Calculated properties

Formula; Symmetry; Case; Method; Remark; Result; measured
Mg₄AuBi₂Sb₃; Pm; uniaxial strain ∥ [100]: +2.4%; PBE; -; "lattice constant a 7.616 Å; length of lattice vector b 4.745 Å; unit cell dimension c 8.683 Å; calculated density 5.718 g/cm3; mean NN distance 2.832 Å; smallest first-neighbour distance of gold 2.663 Å"; -
GaBNP; P6̄m2; -; PBE+D3(BJ); -; "lattice constant a 3.201 Å; unit cell dimension c 6.965 Å; calculated density 3.373 g/cm3; mean NN distance 1.848 Å"; -
LiRh₃; Imm2; +1.6% (100) biaxial strain; PBE; -; "lattice constant a 2.655 Å; length of lattice vector b 8.790 Å; unit cell dimension c 4.755 Å; calculated density 9.447 g/cm3; mean NN distance 2.624 Å; smallest first-neighbour distance of rhodium 2.613 Å"; -
ordered Hf₀.₅Ti₀.₅O₂; Pmmn; at 8 gigapascals; PBEsol; -; "lattice constant a 3.420 Å; length of lattice vector b 3.450 Å; unit cell dimension c 10.02 Å; calculated density 8.157 g/cm3; mean NN distance 1.970 Å; smallest first-neighbour distance of oxygen 1.933 Å"; Hf0.5Ti0.5O2 (Pbcn) at ambient pressure: density 7.21 g/cm³
ordered Ge₀.₂₅Si₀.₇₅; P4̄m2; -; PBEsol; -; "lattice constant a 3.888 Å; unit cell dimension c 5.495 Å; calculated density 3.137 g/cm3; mean NN distance 2.371 Å"; -
6H-ZnS; P63mc; -4.5% uniaxial strain along [0001]; PBE; -; "lattice constant a 3.891 Å; unit cell dimension c 18.03 Å; calculated density 4.107 g/cm3; mean NN distance 2.319 Å; smallest first-neighbour distance of sulfur 2.318 Å; longest S–neighbour distance in the first coordination sphere 2.350 Å"; unstrained ZnS (6H, P63mc): a = 3.82, c = 18.71 Å, density 4.099 g/cm³
Ti₃Pt₃Ge₂Si; I4̄m2; -; PBE; -; "lattice constant a 4.211 Å; unit cell dimension c 17.88 Å; calculated density 9.448 g/cm3; mean NN distance 2.571 Å; smallest first-neighbour distance of titanium 2.549 Å; longest Ti–neighbour distance in the first coordination sphere 2.597 Å"; -
Cu₄InGa₃O₈; C2/m; +1.6% (001) biaxial strain; LDA; -; "lattice constant a 23.59 Å; length of lattice vector b 3.060 Å; unit cell dimension c 5.202 Å; calculated density 6.459 g/cm3; mean NN distance 1.871 Å; smallest first-neighbour distance of copper 1.821 Å"; -
Zn₂Hg₂Se₃Te; Pm; uniaxial strain ∥ [100]: -2.4%; PBEsol; -; "lattice constant a 6.838 Å; length of lattice vector b 4.241 Å; unit cell dimension c 7.335 Å; calculated density 6.998 g/cm3; mean NN distance 2.532 Å; smallest first-neighbour distance of tellurium 2.595 Å"; -
LaY₄N₅; R3̄m; -1% (0001) biaxial strain; PBE; -; "lattice constant a 3.485 Å; unit cell dimension c 43.55 Å; calculated density 6.140 g/cm3; mean NN distance 2.470 Å; smallest first-neighbour distance of lanthanum 2.576 Å; longest La–neighbour distance in the first coordination sphere 2.576 Å"; -
Ta₆O₁₃; C2/m; -; PBE; -; "lattice constant a 12.29 Å; length of lattice vector b 4.063 Å; unit cell dimension c 10.63 Å; calculated density 8.222 g/cm3; mean NN distance 1.938 Å; lattice parameter β (conventional cell) 100.0 degrees"; -
MnFe₃Pd₂Pt₂; P4mm; uniaxial strain ∥ [001]: -1.2%; PBE; -; "lattice constant a 2.768 Å; unit cell dimension c 14.74 Å; calculated density 12.13 g/cm3; mean NN distance 2.680 Å; smallest first-neighbour distance of palladium 2.668 Å; longest Pd–neighbour distance in the first coordination sphere 2.768 Å"; -
CrPS4; C2/m; spins ferromagnetic; rev-vdW-DF2; -; "lattice constant a 10.89 Å; length of lattice vector b 7.221 Å; unit cell dimension c 6.071 Å; calculated density 2.941 g/cm3; mean NN distance 2.116 Å; lattice parameter β (conventional cell) 92.17 degrees"; "CrPS4 (C2): density 2.88 g/cm³ (directly measured density); CrPS4 (C2/m): a = 10.857, b = 7.248, c = 6.142 Å (powder X-ray diffraction, on the paper's own axes)"
IrAl3; R-3m; -2.4% uniaxial strain along [1-100]; r2SCAN; -; "lattice constant a 2.830 Å; unit cell dimension c 25.31 Å; calculated density 7.636 g/cm3; mean NN distance 2.611 Å; smallest first-neighbour distance of aluminum 2.560 Å; longest Al–neighbour distance in the first coordination sphere 2.894 Å"; -
Sr₂HfTiO₆; Amm2; uniaxial strain ∥ [010]: -4.5%; PBEsol; -; "lattice constant a 7.993 Å; length of lattice vector b 5.439 Å; unit cell dimension c 5.830 Å; calculated density 6.520 g/cm3; mean NN distance 2.068 Å; smallest first-neighbour distance of strontium 2.663 Å"; -
Ni₆In₂BiSb; Pmm2; +1% (100) biaxial strain; r2SCAN; -; "lattice constant a 4.157 Å; length of lattice vector b 5.214 Å; unit cell dimension c 7.374 Å; calculated density 9.480 g/cm3; mean NN distance 2.516 Å; smallest first-neighbour distance of antimony 2.383 Å"; -
SnMoS₂Se₂; P3m1; -; PBE+D3(BJ); -; "lattice constant a 3.432 Å; unit cell dimension c 12.21 Å; calculated density 5.822 g/cm3; mean NN distance 2.554 Å; smallest first-neighbour distance of tin 2.567 Å; longest Sn–neighbour distance in the first coordination sphere 2.691 Å"; -
Sc₄MnPb; F4̄3m; -; PBE; -; lattice constant a 12.95 Å; -
NaBiH₆; R3̄; -1.5% (0001) biaxial strain; PBE; doubtful; lattice constant a 5.008 Å; -
K₃Sb₂Cl₉; P321; -3% (0001) biaxial strain; r2SCAN; -; "lattice constant a 7.295 Å; unit cell dimension c 9.413 Å; calculated density 2.603 g/cm3; mean NN distance 2.719 Å; smallest first-neighbour distance of potassium 3.071 Å; longest K–neighbour distance in the first coordination sphere 3.482 Å"; -
Ge2SbGaTe5; P3m1; +3% biaxial strain in the (0001) plane; rev-vdW-DF2; -; "lattice constant a 4.320 Å; unit cell dimension c 16.15 Å; calculated density 6.201 g/cm3; mean NN distance 2.959 Å; smallest first-neighbour distance of antimony 3.026 Å; longest Sb–neighbour distance in the first coordination sphere 3.216 Å"; -
Gd₃CeO₄; Amm2; at 15 gigapascals; PBE; -; "lattice constant a 3.674 Å; length of lattice vector b 7.357 Å; unit cell dimension c 10.39 Å; calculated density 7.987 g/cm3; mean NN distance 2.245 Å; smallest first-neighbour distance of cerium 2.237 Å"; -
Mg₂Pt₂TlHgSi₂; P3m1; +0.8% (0001) biaxial strain; PBE; -; "lattice constant a 4.239 Å; unit cell dimension c 21.60 Å; calculated density 8.890 g/cm3; mean NN distance 2.683 Å; smallest first-neighbour distance of thallium 3.181 Å; longest Tl–neighbour distance in the first coordination sphere 3.786 Å"; -
In5AlSb6; Immm; -; PBE; -; "lattice constant a 5.058 Å; length of lattice vector b 8.230 Å; unit cell dimension c 15.88 Å; calculated density 6.689 g/cm3; mean NN distance 3.076 Å"; -